Calculated properties

Q: What does MACE-MPA-0 (machine-learned potential) give for FeCoSi4 (Fd-3m)?
A: The cell volume per atom is 13.0 Å³/atom.

Q: What does DFT-PBEsol give for L10 FePt (P4/mmm) (+1.5% biaxial strain in the (001) plane)?
A: The density of states within about 0.2 eV of the Fermi energy is 0.683 states/eV per atom, the mean Fermi velocity ⟨v_F⟩ is 4.881 10⁵ m/s, the electron spin polarization in an energy window around E_F is -40.36 %, the largest local magnetic moment (spin contribution) is 2.897 μB, the strain energy is 6.002 meV per atom and the mean in-plane stress σ_∥ (positive = tensile) is 4.499 GPa.
In the lab, FePt (P4/mmm) shows an ordered moment of 2.8 μB (for Fe, by neutron diffraction, on a bulk sample).

Task: estimate the DFT-r2SCAN result for Al3InN4 (Cm, No. 8) (-1.5% uniaxial strain along [010]).
Answer: maximum first-shell bond length around nitrogen 2.119 angstrom and average Poisson strain 0.369 %

Q: What does PET-OMat-S+D3(BJ) (machine-learned potential) give for In2SeS (P-6m2)?
A: The heat of formation is -0.54 eV atom⁻¹.

Q: What does PBE+D4 give for AlIn2AsSb2 (Imm2, No. 44) (+3.6% biaxial strain in the (100) plane, other dimensions held)?
A: The strain energy is 26.69 meV per atom and the mean in-plane stress σ_∥ (positive = tensile) is 3.588 GPa.

Task: estimate the PBE+D3(BJ) result for Al8GaInSb10 (Cm, No. 8).
Answer: calculated lowest direct band-gap energy E_dir 0.760 eV

Task: estimate the rSCAN result for face-centered cubic copper.
Answer: cell volume per atom 11.5 Å³/atom
In the lab, it shows a volume of 11.79 Å³/atom (293 K, diffraction).

Q: What does DFT (LDA) give for rhombohedral nickel subselenide (R32, No. 155)?
A: The cell volume per atom is 14.1 Å³/atom.
As measured, it has a volume of 15.21 Å³/atom (diffraction).

Task: estimate the DFT (LDA) result for CdZn2STe2 (Cm).
Answer: heat of formation -0.51 eV atom⁻¹

Task: estimate the PBEsol+D3 result for InAlN2 (P2/m, No. 10) (P2/m order with 67% unlike pairs) (remark: doubtful: it includes the strain energy of another functional's geometry).
Answer: heat of formation -0.58 eV atom⁻¹

Task: estimate the PBE+U result for FeNa5F8 (R-3m, No. 166).
Answer: cell volume per atom 14.9 Å³/atom

Q: What does DFT-PBEsol give for HgZn5Se3Te3 (P3m1) (remark: doubtful)?
A: The C44 is 18.13 GPa, the Poisson's ratio (Voigt–Reuss–Hill average) is 0.337, the longitudinal sound velocity v_l (polycrystalline) is 3.602 km/s, the shear sound speed (polycrystalline) is 1.784 km/s and the elastic Debye temperature θ_D is 201.1 K.

Task: estimate the DFT-PBEsol result for rock-salt TiC (Fm-3m) (+0.75% biaxial strain in the (001) plane).
Answer: lowest zone-center optical phonon frequency (negative if imaginary) 519.7 cm-1

Task: estimate the RPBE result for InNi2Sb (Pmn21, No. 31).
Answer: density of states within about 0.2 eV of the Fermi energy 0.462 states/eV per atom

Q: What does LAK give for ZrTaInC (P-6m2) (remark: doubtful: it includes the strain energy of another functional's geometry)?
A: The heat of formation is -0.61 eV atom⁻¹.

Q: What does PBE0@PBE give for Mg2TeS (P4/mmm, No. 123)?
A: The calculated lowest direct band-gap energy E_dir is 2.650 eV.

Q: What does DFT-PBEsol give for fcc titanium?
A: The density of states within about 0.2 eV of the Fermi energy is 1.641 states/eV per atom, the mean Fermi velocity ⟨v_F⟩ is 3.568 10⁵ m/s and the structural energy difference ΔE relative to the bcc phase is -46.02 meV per atom.

Q: What does DFT-PBEsol give for SiGe5N8 (Pm, No. 6) (-3% biaxial strain in the (001) plane)?
A: The electron effective mass m* is 0.31 m_0.

Q: What does DFT-PBEsol give for a 2D sheet of SnHfSe4 (on the lattice of HfSnS4) (remark: doubtful)?
A: The E_vac − E_F is 5.52 eV.

Task: estimate the DFT-PBE result for TlAg2Li (I4/mmm, No. 139) (on the lattice of LiPd2Tl).
Answer: calculated VBM–CBM gap 0.00 eV

Task: estimate the r2SCAN+SOC result for Nb2Zr2HfN5 (R3m, No. 160) (+1% uniaxial strain along [0001]).
Answer: calculated VBM–CBM gap 0.00 eV

Q: What does DFT-PBEsol give for Co6Nb7 mu phase?
A: The density of states within about 0.4 eV of the Fermi energy is 1.067 states/eV per atom.

Q: What does rigid-ion Morse (force field) give for SrZn3O4 (R-3m)?
A: The B_0 is 143 GPa.

Task: estimate the DFT-r2SCAN result for NaBiS2 (sodium bismuth disulfide) (P4/mmm, No. 123).
Answer: heat of formation -0.79 eV atom⁻¹

Q: What does DFT-r2SCAN give for VTaTiSi6 (P2, No. 3) (+3% uniaxial strain along [010], other dimensions held)?
A: The calculated VBM–CBM gap is 0.00 eV.

Q: What does MACE-MPA-0 (machine-learned potential) give for VNiAs2 (Pmn21, No. 31)?
A: The B_0 is 110 GPa.

Q: What does PET-OMat-S (machine-learned potential) give for ZnPtOSe (R3m, No. 160)?
A: The C44 is 22.66 GPa and the Poisson's ratio (Voigt–Reuss–Hill average) is 0.405.

Task: estimate the r2SCAN+rVV10 result for Ti3ZrSi4 (Cmc21, No. 36) (+3% biaxial strain in the (100) plane).
Answer: calculated VBM–CBM gap 0.00 eV

Task: estimate the DFT-PBEsol result for Co6MoTa (P-6m2, No. 187) (-0.75% biaxial strain in the (0001) plane).
Answer: out-of-plane strain normal to (0001) 0.465 %

Task: estimate the DFT-PBE result for Al3InSb4 (Pmm2, No. 25).
Answer: maximum first-shell bond length around indium 2.851 angstrom

Task: estimate the DFT-r2SCAN result for La2Rh2In (P4/mbm).
Answer: heat of formation -0.80 eV atom⁻¹

Q: What does DFT-HSE06 give for 2H-elemental silicon (+2.4% uniaxial strain along [0001], other dimensions held)?
A: The calculated VBM–CBM gap is 1.12 eV.
Experimentally, unstrained Si (4-layer polytype, P63/mmc) has a band gap of 1.2 eV (optical transmission).